First-principles data

compound & symmetry & theory & result & experiment \\
\hline
intermetallic Y2Ni2Cu3 & C2/m & r2SCAN & volume-normalised absorption cross-section of a small spherical particle in water over 400–700 nm 18 μm²/μm³; volume-normalised absorption cross-section of a small spherical particle in water over 700–1350 nm 5.1 μm²/μm³ & - \\
LaCu2Al9 & I41/amd & r2SCAN & DOS at EF 0.44 per eV per atom & - \\
Mn2AtBr3 & P-3m1 & r²SCAN+U+rVV10 shifted to the HSE06 gap & n(E ⊥ c) at 589 nm 2.14; refractive index along the c axis at 589 nm 2.10 & - \\
Sr2NiIrO6 (strontium nickel iridium oxide) & P21/c & r²SCAN+U & elastic stiffness constant C44 68.4 GPa; elastic stiffness constant C55 73.8 GPa; elastic stiffness constant C66 50.9 GPa; elastic stiffness constant C15 -4.3 GPa; elastic stiffness constant C25 -1.1 GPa; elastic stiffness constant C35 3.1 GPa & - \\
C13H14O6 & P-1 & r²SCAN+rVV10 & minimum H–O interatomic distance 1.01 Å; minimum C–H interatomic distance 1.08 Å; minimum C–O interatomic distance 1.21 Å; shortest C–C distance 1.39 Å & - \\
CuAl & P21/m & r2SCAN & atomic volume 13.6 Å³/atom & CuAl (C2/m): volume 14.03 Å³/atom (diffraction) \\
AgNp4O12 (silver neptunium oxide) & P-1 & r²SCAN shifted to the HSE06 gap & long-wavelength index of refraction 2.17; high-frequency dielectric constant 4.71; n(589 nm) 2.28; long-wavelength Δn 0.112; birefringence Δn at 589 nm 0.160; threshold energy for direct absorption of 1 per micrometer 2.64 eV & - \\
ZnPuPO & R-3m & r2SCAN & hole effective mass in the ab plane 3.5 m_e; hole mass parallel to the c-axis 0.83 m_e & - \\
VTlHCl6 & P1 & r²SCAN+U+rVV10 & electron effective mass along an axis tilted 16 degrees from [110] 5.8 m_e; electron effective mass along an axis tilted 14 degrees from [01−1] 14 m_e; electron effective mass along an axis tilted 5 degrees from [1−1−1] 18 m_e & - \\
magnesium dititanate (MgTi2O5) & C2/c & r2SCAN & Vzz(Mg) -0.83 ×10²¹ V/m²; η of the EFG at Mg 0.32; Mg NQCC (absolute value) 4.01 MHz; highest-frequency Mg NQR line 1.18 MHz; Vzz(Ti) 1.79 ×10²¹ V/m²; η of the EFG at Ti 0.34 & - \\
Ti4C (titanium carbide) & R-3m & r2SCAN & mean Bader atomic volume of titanium 15.7 Å³; mean Bader atomic volume of carbon 12.8 Å³ & - \\
SrRh2GaSi (strontium rhodium gallium silicide) & P4/nmm & r2SCAN & occupation n_4d per Rh atom 8.5; centroid of the occupied Rh 4d PDOS (EF = 0) -2.87 eV; occupation n_4s per Ga atom 1.2; centroid of the occupied Ga 4s PDOS (EF = 0) -6.71 eV; occupation n_4p per Ga atom 2.1; centroid of the occupied Ga 4p PDOS (EF = 0) -3.27 eV & - \\
PtLi4SiO6 & C2 & r2SCAN & bandgap (r2SCAN, SOC not included) 2.99 eV & - \\
Tl2HfW3O12 & R-3m & r2SCAN & minimum W–O interatomic distance 1.88 Å; minimum Hf–O interatomic distance 2.07 Å; minimum Tl–O interatomic distance 2.87 Å & - \\
Sc8SbAs3Te4 & R-3m & r2SCAN & occupation n_5p per Te atom 4.7; centroid of the occupied Te 5p PDOS (EF = 0) -4.02 eV & - \\
intermetallic Pd2AgAu3 & Fddd & r2SCAN & G-modulus 40.1 GPa; elastic modulus (E) 111 GPa; Poisson's ratio (μ) 0.38; density ρ 15.3 g/cc; K 156 GPa; Ranganathan–Ostoja-Starzewski anisotropy index 0.96 & - \\
intermetallic Ti4Mo3 & Cm & r2SCAN & elastic stiffness constant C44 34.3 GPa; elastic stiffness constant C55 51.5 GPa; elastic stiffness constant C66 47.3 GPa; elastic stiffness constant C15 -4.9 GPa; elastic stiffness constant C25 -3.3 GPa; elastic stiffness constant C35 2.1 GPa & - \\
ErAu & Pm-3m & r2SCAN & elastic stiffness constant C11 150 GPa; elastic stiffness constant C12 79.2 GPa; elastic stiffness constant C44 38.7 GPa & - \\
CaMg2Au8 & C2/m & r2SCAN & resistivity–mean free path product along the worst axis 22.1 ×10⁻¹⁶ Ω m² & - \\
Li2PaBr6 (lithium protactinium bromide) & P-31m & r²SCAN+rVV10 shifted to the HSE06 gap & long-wavelength index of refraction 1.81; high-frequency dielectric constant 3.29; n(589 nm) 1.84; long-wavelength Δn 0.035; birefringence Δn at 589 nm 0.038; Abbe number 38 & - \\
LiSr2OsO6 (lithium strontium osmium oxide) & Fm-3m & r2SCAN & spontaneous magnetization 0.097 T; P(EF) 94 % & - \\
intermetallic Zr4Ru5In & P4/mmm & r2SCAN & G-modulus 90.5 GPa; elastic modulus (E) 234 GPa; Poisson's ratio (μ) 0.29; density ρ 9.53 g/cc; K 189 GPa; Ranganathan–Ostoja-Starzewski anisotropy index 0.25 & - \\
intermetallic Tl2Pb7 & P-31m & r2SCAN & resistivity–mean free path product along the worst axis 11.1 ×10⁻¹⁶ Ω m² & - \\
KNaPtF6 (potassium sodium platinum fluoride) & P312 & r2SCAN & Vzz(K) -0.98 ×10²¹ V/m²; η of the EFG at K 0.00; K NQCC (absolute value) 1.43 MHz; highest-frequency K NQR line 0.715 MHz; Vzz(Na) 0.75 ×10²¹ V/m²; η of the EFG at Na 0.00 & - \\
Ag2PbCuF8 (silver lead copper fluoride) & P-1 & r2SCAN & splitting between the top valence band and the next same-spin band 0.31 eV & - \\
Cu3AsSe4 & Pmn21 & r2SCAN & Vzz(As) 0.59 ×10²¹ V/m²; η of the EFG at As 0.65; As NQCC (absolute value) 4.44 MHz; highest-frequency As NQR line 2.37 MHz & - \\
CrBa2HO3 & Immm & r2SCAN & energy above hull (E_hull) 3 meV/atom; E_coh 4.92 eV atom⁻¹; density ρ 6.07 g/cc & - \\
Rb6LuS4 (rubidium lutetium sulfide) & P63mc & HSE06 & theoretical E_gap 0.00 eV & - \\
Li2CoW2O8 & P-1 & r²SCAN+U & max. atomic-sphere spin moment ms 2.61 μ_B & - \\
Sr2CrAmO6 (strontium chromium americium oxide) & P21/c & r²SCAN+U & Vzz(Sr) -4.47 ×10²¹ V/m²; η of the EFG at Sr 0.56; Sr NQCC (absolute value) 33.0 MHz; highest-frequency Sr NQR line 5.35 MHz; Vzz(Cr) -0.58 ×10²¹ V/m²; η of the EFG at Cr 0.49 & - \\
NaInSeS & I212121 & r²SCAN+rVV10 & mean Bader atomic volume of sodium 10.5 Å³; mean Bader atomic volume of indium 19.8 Å³; mean Bader atomic volume of selenium 42.2 Å³; mean Bader atomic volume of sulfur 37.1 Å³ & - \\
Sr3In5 & Cmcm & r2SCAN & Sr 4d contribution to N(EF) in states per eV per Sr atom 0.26; In 5s contribution to N(EF) in states per eV per In atom 0.026; In 5p contribution to N(EF) in states per eV per In atom 0.25 & - \\